Computed values

crystal	space group	case	functional	result	measured
ordered AlSe₀.₅S₀.₅	P6̄m2, hexagonal	biaxially strained by -2.25% in the (0001) plane	PBE+D3(BJ)	lowest optical phonon at the zone centre (negative if imaginary) 23.82 cm⁻¹; mean electronic relative permittivity 6.579; long-wavelength refractive index (mean over directions) 2.565; birefringence (extraordinary less ordinary index) -0.359	-
Hf₂NbTi₅Si₈	Pmm2, orthorhombic	-	vdW-DF-cx	density of states within about 0.4 eV of the Fermi level 0.576 states/eV per atom	-
rutile WO2	P42/mnm	-	LDA	formation energy -2.34 eV/atom	WO2 (P21/c): formation enthalpy = -134 kcal/mol
TaVP₂	Imm2, orthorhombic	-	rVV10	mean Fermi velocity 2.538 10⁵ m/s	-
cubic AlLaO3	Pm-3m	+2% uniaxial strain along [110]	r²SCAN	density 6.464 g/cm³; mean distance to the nearest neighbour 2.052 Å; shortest distance from La to its first shell of neighbours 2.674 Å; longest distance from La to its first shell of neighbours 2.731 Å; mean transverse strain -0.408 %	unstrained AlLaO3 (rhombohedral perovskite, R-3c): density = 6.51 g/cm³
rhombohedral GeTe	-	-	GGA-PBE	volume 27.9 Å³/atom	GeTe (Fm-3m): volume = 27.16 Å³/atom (diffraction)
RbH₂PO₃Te	Cm, monoclinic	-	GGA-PBEsol	lowest optical phonon at the zone centre (negative if imaginary) 68.57 cm⁻¹; mean electronic relative permittivity 3.290; long-wavelength refractive index (mean over directions) 1.814	-
NaKNb2O6	R3	at 2 GPa	PET-MAD-S 1.6 (machine-learned potential)	volume 12.4 Å³/atom	-
NiCoPt₂	Cmmm, orthorhombic	biaxially strained by -2% in the (010) plane	GGA-PBEsol	lattice constant a 5.237 Å; lattice constant b 7.393 Å; lattice constant c 2.617 Å; density 16.64 g/cm³; mean distance to the nearest neighbour 2.616 Å; shortest distance from Ni to its first shell of neighbours 2.616 Å	-
ordered WS₁.₇₅Se₀.₂₅	Pm, monoclinic	-2.4% equibiaxial strain in (001), other strain components zero	PBE+D3(BJ)	mean distance to the nearest neighbour 2.402 Å; shortest distance from W to its first shell of neighbours 2.388 Å; longest distance from W to its first shell of neighbours 2.518 Å	-
YSc₄In₃N₈	Pm, monoclinic	biaxially strained by -1% in the (001) plane	revPBE	hole mass (harmonic mean over directions) 0.584 m_e	-
WSeS	P6̄m2, hexagonal	biaxially strained by +1.2% in the (0001) plane	GFN1-xTB (tight binding)	electron effective mass 0.92 m_e	-